Compound; Symmetry; System; Method; Theoretical lowest direct bandgap [eV]; measured
rhombohedral NaBiSSe; R3m, rhombohedral; (11-20)-oriented surface, 8.2-Å-thick slab; PBE; 1.840; -
Ga2AsSb; -; (11-20) film, approximately 8 Å thick, {110} in cubic notation, with nitrogen replacing the outermost arsenic; HSEsol; 0.647; -
rhombohedral SnGeSeTe; R3m, rhombohedral; (11-20)-oriented surface, 19.1-Å-thick slab; HSE06; 0.814; -
silver iodide-IV; -; sheet, 3L; PBE+D4; 1.503; bulk AgI (P63mc): band gap = 2.8 eV
orthorhombic LiC; Immm, orthorhombic; (100)-oriented surface, 5.4-Å-thick slab; optB88-vdW; 3.498; -
trigonal CdHgSTe; P3m1, trigonal; (11-20)-oriented surface, 8.7-Å-thick slab; HSE06; 1.834; -
trigonal mercury telluride (HgTe); P3221, trigonal; (10-10)-oriented surface, 9.6-Å-thick slab; r²SCAN; 0.892; bulk HgTe (F-43m): band gap = 0.0 eV (300 K)
γ-copper iodide; F-43m, cubic; (110)-oriented surface, 10.6-Å-thick slab; PBE+D3(BJ); 1.553; bulk CuI (F-43m): band gap = 2.95 eV
orthorhombic MgCd2Te3; Imm2, orthorhombic; (010)-oriented surface, 13.7-Å-thick slab; HSE06@PBE; 2.349; -
gamma-gallium selenide; R3m, rhombohedral; sheet, 1L; LDA; 2.011; GaSe (R3m): band gap = 3.5 eV (film, doped, 1 layer, 77 K, Scanning tunnelling spectroscopy)
rhombohedral KInS2; R-3m, rhombohedral; (11-20)-oriented surface, 7.9-Å-thick slab; PBE+D3(BJ); 2.515; -
trigonal Ge3SSeTe; P3m1, trigonal; (11-20)-oriented surface, 4.0-Å-thick slab; HSE06; 1.564; -